Formation energy: theory against experiment

C4H7NO4 (P21): measured: -970 kJ/mol, or -0.63 eV per atom (formation enthalpy) | calculated: r²SCAN+rVV10 -0.694 eV/atom
B32 LiAl: measured: -13 kcal/mol, or -0.282 eV/atom (formation enthalpy, 298 K) | calculated: r2SCAN meta-GGA -0.194 eV/atom; DFT (PBE) -0.189 eV/atom; HSE06 hybrid DFT -0.222 eV/atom
Cu12As4S13 (I-43m): measured: -674 kJ/mol, or -0.241 eV per atom (formation enthalpy, at 298 K, by electromotive force measurements) | calculated: r²SCAN+rVV10 -0.286 eV/atom; r2SCAN meta-GGA -0.287 eV/atom
CaMnSi2O6 (C2/c): measured: -2947.2 kJ/mol, or -3.0546 eV/atom (formation enthalpy, clinopyroxene, 298 K) | calculated: HSE06 hybrid DFT -2.842 eV/atom; DFT (PBE) -2.592 eV/atom; r2SCAN meta-GGA -2.944 eV/atom
CsCl-type NiGa: measured: -91 kJ/mol, or -0.47 eV/atom (formation enthalpy, B2); -89.7 kJ/mol, or -0.465 eV per atom (formation enthalpy, give or take 0.02, by high-temperature direct synthesis calorimetry) | calculated: PBE0 -0.449 eV/atom; DFT (PBE) -0.354 eV/atom; DFT-LDA -0.427 eV/atom
NaTaO3 (Pnma): measured: -1378 kJ/mol, or -2.856 eV/atom (formation enthalpy, orthorhombic perovskite, powder, 298 K, oxide melt solution calorimetry with thermochemical cycle) | calculated: r2SCAN meta-GGA -2.703 eV/atom
RbBO2 (R-3c): measured: -971 kJ/mol, or -2.516 eV/atom (formation enthalpy, 298 K); -232 kcal/mol, or -2.515 eV/atom (formation enthalpy, 298 K); -974.9 kJ/mol, or -2.526 eV/atom (formation enthalpy, 298 K) | calculated: r2SCAN meta-GGA -2.44 eV/atom; DFT-LDA -2.524 eV/atom; DFT (PBE) -2.268 eV/atom
Zr2Si (I4/mcm): measured: -210 kJ/mol, or -0.724 eV/atom (formation enthalpy, 298 K); -50 kcal/mol, or -0.723 eV/atom (formation enthalpy, CuAl2 type, 298 K); -209.2 kJ/mol, or -0.7227 eV/atom (formation enthalpy) | calculated: r2SCAN meta-GGA -0.827 eV/atom; DFT-LDA -0.841 eV/atom; DFT (PBEsol) -0.847 eV/atom
PuH2 (Fm-3m): measured: -31.7 kcal/mol, or -0.458 eV/atom (formation enthalpy, 298 K) | calculated: r2SCAN meta-GGA -0.638 eV/atom
wollastonite (CaSiO3) (P-1): measured: -1635 kJ/mol, or -3.389 eV/atom (formation enthalpy, triclinic); -1631.5 kJ/mol, or -3.3819 eV/atom (formation enthalpy, wollastonite, 298 K, assessed for consistency with phase equilibria); -1633.2 kJ/mol, or -3.3853 eV/atom (formation enthalpy, wollastonite, 298 K); -378.6 kcal/mol, or -3.284 eV/atom (formation enthalpy, β (wollastonite), 298 K) | calculated: the RPA on formation and cohesion (on r²SCAN's orbitals) -3.32 eV/atom; HSE06 hybrid DFT -3.138 eV/atom; DFT (PBEsol) -3.123 eV/atom
HoIr (Pm-3m): measured: -161 kJ/mol, or -0.836 eV/atom (formation enthalpy, 298 K, high temperature calorimetry) | calculated: DFT-LDA -0.857 eV/atom; DFT (PBEsol) -0.817 eV/atom; HSE06 hybrid DFT -0.963 eV/atom
paraelectric K2SeO4: measured: -1121.3 kJ/mol, or -1.6602 eV/atom (formation enthalpy, 298.15 K, reaction calorimetry); -1110 kJ/mol, or -1.643 eV/atom (formation enthalpy, 298 K); -1110 kJ/mol, or -1.6435 eV/atom (formation enthalpy, 298 K); -1112.5 kJ/mol, or -1.6472 eV/atom (formation enthalpy, 298.15 K, derived from Gibbs energy of dissolution and entropy, solubility and entropy) | calculated: r2SCAN meta-GGA -1.55 eV/atom; r²SCAN+rVV10 -1.596 eV/atom